SrNiO2 [Cmcm], (001) surface, 5.6 Å film
functional: PBEsol
vacuum work function: 3.39 eV

ZnNaSb [P4/nmm]
functional: PBE
V/N: 24.9 Å³/atom
experimental value: volume 24.61 Å³/atom (diffraction)

Na [Im-3m]
functional: PET-OMat-S (machine-learned potential)
bulk modulus B$_0$: 8 GPa
experimental value: bulk modulus 6.8 GPa (experimental value quoted from Kittel's table)

PdNa$_2$H$_4$ [I4/mmm]
functional: PBE
V/N: 13.4 Å³/atom

CoFeB$_2$ [Pmn2$_1$], neutral vacant Fe site, 32-atom supercell
functional: PBEsol
average outward movement of the atoms coordinating the defect site: -0.028 angstrom
largest host-atom relaxation distance: 0.096 angstrom

SnSi$_3$O$_8$ [P2]
functional: PBEsol
V/N: 8.7 Å³/atom

TiSnSe4 [Imma], (110) surface, 10.4 Å film
functional: PBEsol
electron affinity χ: 5.27 eV

(11$\bar{2}$0) TiAu$_2$MgGe$_2$ surface [R3m], t$_{film}$ = 4.3 Å
functional: PBEsol
mean nearest-neighbour (NN) spacing: 2.517 angstrom
film thickness t from the outermost nuclear positions: 3.106 angstrom
shortest interatomic distance: 2.454 angstrom